| compound | symmetry | case | observed | theory | remark | result |
|---|---|---|---|---|---|---|
| Sc$_5$AlN$_6$ | P2/m | - | - | RPBE | - | mean atomic volume 11.3 Å³ per atom |
| zirconium nitride (ZrN) | P6$_3$/mmc | - | - | GGA-PBEsol | - | lowest zone-center optical phonon frequency (negative if imaginary) 182.3 cm⁻¹ |
| fcc titanium | - | - | Ti (P63/mmc): longitudinal speed of sound = 6130 m/s, or 6.13 km/s (293 K); Ti (α hcp, P63/mmc): Poisson's ratio = 0.32 | DFT-LDA | - | stiffness matrix element C44 53.99 GPa; Voigt-Reuss-Hill Poisson ratio ν$_{VRH}$ 0.388; longitudinal wave velocity of the polycrystalline aggregate 5.777 km/s |
| Al$_4$P$_3$As | P$\bar{4}$m2 | - | - | GGA-PBE | - | lowest zone-center optical phonon frequency (negative if imaginary) 96.31 cm⁻¹; direction-averaged optical dielectric constant 8.467; static refractive index n(0) averaged over directions 2.910 |
| HZO (HfZrO$_4$) | P2$_1$/m | - | - | rev-vdW-DF2 | - | conduction-band effective mass 1.45 m_e |
| Li$_3$WCo$_4$O$_8$ | C2/m | - | - | PBE+U | - | maximum local spin moment 2.690 μB |
| GaBP$_2$ | P3m1 | - | - | vdW-DF-C09 | - | calculated lowest direct bandgap 0.987 eV |
| tungsten trioxide (WO$_3$) | P4/nmm | - | - | GGA-PBEsol | doubtful | average nearest-neighbour interatomic distance 1.822 Å |
| CSi5 | P3m1 | - | - | GGA-PBE | - | enthalpy of formation 0.27 eV/atom |
| 4H-silicon carbide | - | +1.2% (0001) biaxial strain | unstrained SiC (3C, F-43m): smallest direct gap = 6.0 eV (298 K) | HSE06@PBE | - | calculated lowest direct bandgap 4.414 eV |
| C40 chromium disilicide | - | -0.75% (0001) biaxial strain | - | GGA-PBEsol | - | strain energy E$_s$ 1.918 meV per atom; mean biaxial stress (tension positive) -3.549 GPa |
| potassium aluminum molybdate (KAlMo$_2$O$_8$) | P$\bar{3}$m1 | at 1.5 gigapascals | KAlMo2O8 (P-3m1) at ambient pressure: highest zone-centre phonon = 1003 cm⁻¹ (powder, 295 K, Raman spectroscopy) | GGA-PBEsol | without LO-TO splitting | ω$_{max}$(Γ) 1008 cm⁻¹ |